First-principles data

Task: estimate the DFT (r2SCAN) result for the (010) surface plane of Mg2AsN3 in Cmc2_1.
Answer: surface energy per unit area 1.51 J m-2

Q: What does HSE06+D3 give for CrMoF7 in P-1 (remark: the magnetic order is undecided)?
A: The magnetic moment per atom is 0.00 μB per atom.

Task: estimate the r²SCAN+rVV10 result for GeMoO5 in P2_1/c.
Answer: calculated E_g (direct) 1.47 eV

Q: What does r²SCAN with spin-orbit coupling, self-consistent give for Cr3CoTe6 in P-31m?
A: The MAE per unit volume K in r2SCAN with self-consistent spin-orbit coupling is 2.09 MJ/m³ and the self-consistent r2SCAN magnetic anisotropy energy per magnetic atom is 0.801 meV.

Task: estimate the DFT (r2SCAN) result for InOsO4 in P21/c.
Answer: compression modulus 191 GPa

Task: estimate the DFT (r2SCAN) result for TiCu5 in F-43m.
Answer: calculated energy gap 0.00 eV

Experimentally, B6P (R-3m) has a Young's modulus of 454 GPa (polycrystal, nanoindentation). Experimentally, B6P (R-3m) has a shear modulus of 205 GPa (polycrystal, derived from nanoindentation modulus and X-ray bulk modulus).
Task: estimate the DFT (r2SCAN) result for B6P in Cmce.
Answer: modulus of elasticity in shear 167 GPa and elastic modulus (E) 388 GPa

Q: What does r²SCAN+rVV10 give for Hg3AsS4Cl in P6_3mc?
A: The atomic volume is 24.1 Å³ per atom.

Q: What does DFT (r2SCAN) give for the (001) surface of FeNi3 in I4/mmm?
A: The surface energy per unit area is 2.52 J m-2.

Q: What does HSE06+D3 give for MnLi4Te3 in P-3m1?
A: The atomic volume is 22.8 Å³ per atom.

Q: What does r²SCAN+rVV10 give for NiZnLa2S5 in Pnma?
A: The largest atom-resolved magnetic moment is 1.20 μ_B, the μ_0M is 0.00 T and the energy change from FM to the most stable non-FM ordering is -196 meV per magnetic atom.

Task: estimate the DFT (r2SCAN) result for Sc2IrO6 in P321.
Answer: ρ_calc 5.97 g/cm³ and cohesive energy E_c 6.02 eV atom⁻¹

As measured, Mo6Se6 (phase not stated) has a formation enthalpy of -478.4 kJ/mol (298 K, fluorine combustion calorimetry).
Task: estimate the r²SCAN+rVV10 result for MoSe in R-3m.
Answer: E_f -0.19 eV atom⁻¹

Q: What does DFT (r2SCAN) give for GaCuPt2 in Pmmn?
A: The atomic volume is 14.0 Å³ per atom.

Task: estimate the vdW-DF3-opt2 result for α-SnSe in Pnma.
Answer: calculated volume deformation potential of the minimum direct band gap 4.40 eV

Task: estimate the DFT (r2SCAN) result for W7Mg3N12 in R-3.
Answer: ρ_calc 11.33 g/cm³, decomposition energy (negative if stable) 2 meV atom⁻¹, cohesive energy E_c 6.22 eV atom⁻¹ and density of states at the Fermi level 0.02 per eV per atom

Task: estimate the r²SCAN+rVV10 result for Ga2SiTe5 in Imm2.
Answer: atomic volume 31.3 Å³ per atom

Q: What does AFQMC on cohesion (with the RPA's size correction) give for AgBS2 in I-42d?
A: The auxiliary-field QMC cohesive energy E_coh is 4.09 eV atom⁻¹ and the proportion of the cohesion energy arising from correlation effects is 43 %.

Q: What does DFT (r2SCAN) give for the (0001) surface plane of Mg19SbC2ON7S2 in P6_3/mmc?
A: The surface energy per unit area is 1.04 J m-2.

Task: estimate the DFT (r2SCAN) result for the (01-15) surface of Cu3Co3Se8 in R-3m (no spin).
Answer: surface energy per unit area 0.60 J m-2

Task: estimate the DFT (r2SCAN) result for RhYLa2O6 in R-3.
Answer: ρ_calc 6.82 g/cm³, decomposition energy (negative if stable) 51 meV atom⁻¹ and cohesive energy E_c 6.48 eV atom⁻¹

Q: What does DFT-PBEsol give for the (001) surface plane of AgPd5Ni3 in I4mm?
A: The surface energy per unit area is 1.47 J m-2.

Task: estimate the DFT (r2SCAN) result for half-Heusler PtScSb.
Answer: calculated energy gap 0.75 eV

Q: What does r²SCAN+rVV10 give for Sr2PdPt in Amm2?
A: The E_f is -0.71 eV atom⁻¹.

Task: estimate the r²SCAN+U result for Ba2FeCrO5 in Cm.
Answer: ρ_calc 5.46 g/cm³ and decomposition energy (negative if stable) -19 meV atom⁻¹

Q: What does DFT (r2SCAN) give for Pa2GeS in I4_1/amd?
A: The calculated energy gap is 0.00 eV.

Q: What does DFT (r2SCAN) give for NbSc2O5 in P1?
A: The E_f is -3.39 eV atom⁻¹.

Q: What does DFT (r2SCAN) give for ordered Ba0.5Ca0.5TcO3 in R3?
A: The atomic volume is 12.5 Å³ per atom.

Task: estimate the r²SCAN+U result for La2SrGeO6 in Cmcm (spin-paired calculation).
Answer: calculated E_g (direct) 2.61 eV

Task: estimate the DFT (r2SCAN) result for Gd2MgO4 in Cmce.
Answer: atomic volume 13.3 Å³ per atom

Q: What does r²SCAN+rVV10 give for Ta2ZrO7 in Pnma?
A: The E_f is -3.28 eV atom⁻¹.

Task: estimate the r²SCAN+rVV10 result for NiCu2GeP4 in P21/c.
Answer: E_f -0.17 eV atom⁻¹